Simulation summary

compound & symmetry & case & functional & remark & result & expt. \\
\hline
Zr3Te2S2Se2 & Cm & - & vdW-DF-cx & doubtful: it includes the strain energy of another functional's geometry & ΔH$_f$ -1.31 eV/atom & - \\
beta-Ag$_2$CdI$_4$ & I$\bar{4}$2m & -1.2% (100) biaxial strain & HISS & - & calculated E$_{gap}$ 3.37 eV & - \\
K$_2$NaPO$_4$ & I$\bar{4}$ & - & MGGAC & - & electron band mass 0.51 m₀ & - \\
LiTlS & P3m1 & +1.12% shear strain between [0001] and [1-100] & DFT-PBEsol & - & total (electronic + ionic) dielectric constant 15.4 & - \\
ScSnSbTe$_4$ & R3m & +2% [0001] uniaxial strain & r2SCAN+rVV10 & - & mean transverse strain ε$_{trans}$ -0.398 % & - \\
MnTe$_2$ & P6$_3$/mmc & - & HSEsol & not the ground state & largest single-site spin moment (m$_{max}$) 4.128 μ_B & MnTe2 (pyrite, Pa-3): ordered moment 5 μB (for Mn) \\
KSr$_2$O$_6$I & R$\bar{3}$ & +0.75% (11$\bar{2}$0) biaxial strain & DFT-r2SCAN & - & minimum optical phonon frequency ω$_{min}$ at the Γ point (imaginary modes negative) 82.24 1/cm; direction-averaged optical dielectric constant 3.067; mean long-wavelength refractive index 1.751 & - \\
Cd$_2$BeS$_2$Te & I$\bar{4}$m2 & - & SevenNet-l3i5 (machine-learned potential) & - & minimum optical phonon frequency ω$_{min}$ at the Γ point (imaginary modes negative) 27.91 1/cm & - \\
WCoIrRh & I-4m2 & - & PET-OMat-S (machine-learned potential) & - & minimum optical phonon frequency ω$_{min}$ at the Γ point (imaginary modes negative) 129.8 1/cm & - \\
L10 NiPd & P4/mmm & - & OFR2 & - & net magnetization 0.56 μB/atom & - \\
CuSi$_2$P$_3$ & Imm2 & - & r2SCANh+SOC & - & calculated E$_{gap}$ 0.33 eV & - \\
AlBNP & P3m1 & +1.5% (0001) biaxial strain & DFT (LDA) & - & calculated min. direct gap 1.306 eV & - \\
TaNb$_2$Si$_2$ & P4/mbm & - & DFT (LDA) & - & ΔH$_f$ -0.69 eV/atom & - \\
hexagonal CdTe & - & +0.75% (11$\bar{2}$0) biaxial strain & DFT-PBEsol & - & volume 34.6 Å^3/atom & unstrained CdTe (F-43m): volume 34.01 Å³/atom (diffraction) \\
BaBi & P-6m2 & - & DFT (LDA) & - & G$_{VRH}$ 14.38 GPa; Hill Young's modulus E$_H$ 37.38 GPa; elastic stiffness coefficient c$_{11}$ 48.49 GPa; elastic stiffness coefficient c$_{12}$ 30.66 GPa; elastic stiffness coefficient c$_{13}$ 15.90 GPa; elastic stiffness coefficient c$_{33}$ 58.28 GPa & - \\
LaTaO$_4$ & Cmc2$_1$ & +2% [010] uniaxial strain & rev-vdW-DF2 & - & strain energy 2.314 meV per atom; uniaxial stress (tension positive) 2.508 GPa & - \\